Computed values

We ran DFT-PBEsol on Cs₂Mg₂KTlTe₄ [Cm, No. 8] (+1.5% [100]/[010] shear strain) and found that its calculated band gap is 1.68 eV. We ran WC on Ni₅AgIn₉ [P31m, No. 157] (remark: doubtful: it includes the strain energy of another functional's geometry) and found that its energy of formation is -0.06 eV/atom. We ran r2SCAN+D3(BJ) on Sn3S3Se2Te [P3m1] (+1.6% biaxial strain in the (0001) plane, other dimensions held) (remark: doubtful: the average over energy may be far from the value at the Fermi level itself, and can even change the other way) and found that its density of states within about 0.2 eV of the Fermi level is 0.125 states/eV per atom. We ran DFT-PBEsol on Cd2SSe [I41/amd] and found that its density of states within about 0.2 eV of the Fermi level is 0.243 states/eV per atom. When ZrRhPdAg [Pmmm] is calculated with DFT-r2SCAN, the density is 10.40 g/cm³, the mean distance to the nearest neighbour is 2.755 Å, the lattice constant a is 3.727 Å, the lattice constant b is 4.059 Å, the lattice constant c is 4.309 Å and the mean distance from the Ag site to its 12 nearest neighbours is 2.855 Å. We ran DFT-PBEsol on Y₂Si₂O₇ [Fd3̄m, No. 227] and found that its hole mass (harmonic mean over directions) is 1.450 m_e. When Ge₂S₃H₂ [R3̄, No. 148] ((0001) biaxial strain, ε = +0.75%) is calculated with HSE06+D3, the volume is 21.9 Å³/atom. We ran r2SCAN+D3(BJ) on As2Te3 [C2/m] (remark: doubtful: a label or description may not fit the structure that was computed) and found that its shear modulus (Hill average) is 20.48 GPa and its Young's modulus (Hill average) is 51.36 GPa. When CsMnFeCl₆ [P3̄1m, No. 162] is calculated with MACE-MPA-0 (machine-learned potential), the shear modulus (Hill average) is 6.63 GPa, the Young's modulus (Hill average) is 17.68 GPa, the highest zone-centre vibration of the computed cell is 281.8 cm⁻¹, the energy relative to the P312 order is 5.803 meV/atom, the Poisson's ratio (Hill average) is 0.333 and the longitudinal speed of sound in a polycrystal is 3.199 km/s. We ran DFT-PBEsol on Co₄Ni₄N [I4/mmm, No. 139] (uniaxial [001] strain of +1.2%) and found that its lattice constant a is 4.969 Å, its lattice constant c is 7.283 Å, its density is 8.948 g/cm³, its mean distance to the nearest neighbour is 1.988 Å, its shortest distance from Ni to its first shell of neighbours is 1.878 Å and its longest distance from Ni to its first shell of neighbours is 2.531 Å. When PbMoF₆ [R3̄m, No. 166] is calculated with PBEsol+SOC, the net moment is 0.25 μB/atom. When Sc₅AsTe₄ [Immm, No. 71] is calculated with DFT-HSE06, the calculated band gap is 0.00 eV. We ran DFT-r2SCAN on Cd₂BiSbO₆ [R3̄, No. 148] and found that its hole mass (harmonic mean over directions) is 1.344 m_e and its median energy of the optical transitions is 6.761 eV. When Sc₂O₃ [R3m, No. 160] is calculated with DFT-PBEsol, the energy of formation is -3.52 eV/atom. In the lab, Sc2O3 (Ia-3) shows a formation enthalpy of -1906.7 kJ/mol (298 K). When ScSb [P6₃/mmc, No. 194] (optimized from the NiAs prototype) is calculated with vdW-DF2, the density of states within about 0.2 eV of the Fermi level is 0.236 states/eV per atom, the mean Fermi velocity is 4.079 10⁵ m/s, the shear modulus (Hill average) is 36.29 GPa, the Young's modulus (Hill average) is 89.65 GPa, the energy relative to the rocksalt structure is -12.56 meV/atom and the Poisson's ratio (Hill average) is 0.235. When FeNi₅ [Cmmm, No. 65] (cell parameters taken from FePd₅) is calculated with r2SCAN+rVV10, the net moment is 1.19 μB/atom. When Ti3Pt [Cmcm] (on the lattice of Hf3Pt) is calculated with DFT-HSE06, the calculated band gap is 0.00 eV. Measurements on unstrained Ti3Pt (Pm-3n) find a band gap of 0 eV (a metal, no gap). We ran BEEF-vdW on Pb₂CdSeO₆ [Fm3̄m, No. 225] and found that its volume is 13.7 Å³/atom. We ran CHGNet 0.3.0 (machine-learned potential) on KMnVF₆ [P312, No. 149] and found that its shear modulus (Hill average) is 6.90 GPa, its Young's modulus (Hill average) is 18.60 GPa, its elastic constant C11 is 39.12 GPa, its elastic constant C12 is 21.71 GPa, its elastic constant C13 is 13.42 GPa and its elastic constant C33 is 21.25 GPa. We ran DFT (LDA) on Ti₅TeS₃ [Cm, No. 8] and found that its density of states within about 0.2 eV of the Fermi level is 0.778 states/eV per atom. We ran DFT-r2SCAN on Sr₂TiIrO₆ [C2/m, No. 12] and found that its mean distance from the Ti site to its 6 nearest neighbours is 1.944 Å. When Ca₂MnI₆ [P3̄1m, No. 162] is calculated with GW (G₀W₀@r2SCAN), the calculated band gap is 4.86 eV. We ran r2SCAN-L on CaGeCl₄ [C2/m, No. 12] (cell parameters taken from CaSnCl₄) (remark: doubtful) and found that its mean electron mass is 0.90 m_e. When LuPt2Al2 [P4/nmm] is calculated with SG4, the density of states within about 0.2 eV of the Fermi level is 0.446 states/eV per atom.